r²SCAN predicts that MgHfF6 [#225] has an average volume per atom of 15.7 Å^3/atom.

r2SCAN+U predicts that pyrochlore Ho2Mn2O7 (remark: 4f levels left out) has a theoretical band gap of 1.71 eV.

r²SCAN predicts that Ba5SrO6 [C2/m] has a net magnetization of 0.00 Bohr magnetons per atom.

Boltzmann equation in r2SCAN gives SrTa2O6 [#62] a proportion of κL due to wave-like phonon tunnelling at 300 K (Boltzmann equation, r2SCAN) of 10.83 % and a ⟨Γ/ω⟩ (phonon BTE, r2SCAN, 300 K) of 2.01 %.

r2SCAN+U predicts that ZrWO4 [#13] has an enthalpy of formation of -2.84 eV atom⁻¹.

r2SCAN+rVV10 predicts that karrooite (MgTi2O5) has a modulus of elasticity in shear of 79 GPa and a modulus of elasticity in tension of 208 GPa. As measured, MgTi2O5 (Cmcm) has a Young's modulus of 241 GPa (polycrystal).

r²SCAN gives ZrAl4C4 [#164] an enthalpy of formation of -0.39 eV atom⁻¹.

r2SCAN, for the best-conducting or the mean polarisation gives Sc6Sn2O [Fm-3m] (remark: above a zero of ε1 at 0.32 eV that is too damped to count) a lowest plasmon energy for the most conductive or the average polarisation of 13.96 eV.